Computed values

compound  space group  system  method  remark  result  expt.
AgAuNiSn  P3m1  -  rSCAN  -  density of states within about 0.2 eV of the Fermi level 0.360 states/eV per atom; mean Fermi velocity 6.304 10⁵ m/s  -
hexagonal Fe2Si  No. 189  at 3 GPa  DFT (PBEsol)  -  density of states within about 0.2 eV of the Fermi level 0.835 states/eV per atom; spin polarisation near the Fermi level -26.99 %; largest spin moment on one atom 1.930 μB  -
Mn5Au  P-62m  -  TPSS  -  density of states within about 0.2 eV of the Fermi level 1.199 states/eV per atom; spin polarisation near the Fermi level -66.20 %; largest spin moment on one atom 3.636 μB  -
monoclinic La3Ni4Ga2  No. 12  biaxially strained by +1.6% in the (100) plane  DFT (r2SCAN)  -  density of states within about 0.2 eV of the Fermi level 0.738 states/eV per atom; energy relative to the unstrained cell 2.539 meV/atom; mean in-plane stress, positive in tension 1.492 GPa  -
rhombohedral Mn3Fe2Co2  No. 160  biaxially strained by +1% in the (0001) plane  DFT (r2SCAN)  -  density of states within about 0.2 eV of the Fermi level 1.450 states/eV per atom; energy relative to the unstrained cell 4.388 meV/atom; mean in-plane stress, positive in tension 6.788 GPa  -
cubic Ti3Cu  No. 221  -  r2SCAN+rVV10  -  density of states within about 0.2 eV of the Fermi level 1.596 states/eV per atom; mean Fermi velocity 1.623 10⁵ m/s  -
cubic CrCo3S4  No. 215  biaxially strained by +1% in the (001) plane  DFT (PBEsol)  doubtful: the average over energy may be far from the value at the Fermi level itself, and can even change the other way  density of states within about 0.2 eV of the Fermi level 0.873 states/eV per atom  -
tetragonal Sc5RhAu4  No. 123  -  LAK  -  density of states within about 0.2 eV of the Fermi level 0.584 states/eV per atom  -
orthorhombic Cd2LaRh  No. 63  -  DFT (r2SCAN)  -  density of states within about 0.2 eV of the Fermi level 0.528 states/eV per atom  -
trigonal Hg2CdTe3  No. 164  -  LAK  -  density of states within about 0.2 eV of the Fermi level 0.623 states/eV per atom  -
PdNiSn4  P4/mmm  +0.75% uniaxial strain along [001]  SOGGA  -  density of states within about 0.2 eV of the Fermi level 0.400 states/eV per atom; energy relative to the unstrained cell 0.333 meV/atom; uniaxial stress, positive in tension 0.816 GPa  -
Zr2Si  I4/mcm  -  hybrid DFT (HSE06)  -  density of states within about 0.2 eV of the Fermi level 0.267 states/eV per atom  -
NiO  Fm-3m  -0.8% biaxial strain in the (001) plane  revTPSS  not the ground state  density of states within about 0.2 eV of the Fermi level 0.225 states/eV per atom; mean Fermi velocity 2.369 10⁵ m/s; spin polarisation near the Fermi level 31.72 %; largest spin moment on one atom 1.624 μB; energy relative to the unstrained cell 1.665 meV/atom; mean in-plane stress, positive in tension -3.137 GPa  unstrained NiO (rocksalt (cubic), antiferromagnetic, Fm-3m): ordered moment = 1.77 μB (for Ni)
orthorhombic MnGeS3  No. 63  -  DFT (PBEsol)  -  density of states within about 0.2 eV of the Fermi level 0.377 states/eV per atom; spin polarisation near the Fermi level 48.44 %; magnetocrystalline anisotropy (positive for an easy axis) -0.007 meV/atom; magnetocrystalline anisotropy per volume (positive for an easy axis) -0.066 MJ/m³; orbital moment of the most magnetic element 0.007 μB  -
rhombohedral Ni2AgAl4  No. 160  -  r2SCAN+rVV10  -  density of states within about 0.2 eV of the Fermi level 0.407 states/eV per atom  -
La2Sb  I4/mmm  +3.6% biaxial strain in the (001) plane, other dimensions held  DFT (PBEsol)  -  density of states within about 0.2 eV of the Fermi level 1.446 states/eV per atom; energy relative to the unstrained cell 28.89 meV/atom; mean in-plane stress, positive in tension 3.817 GPa  -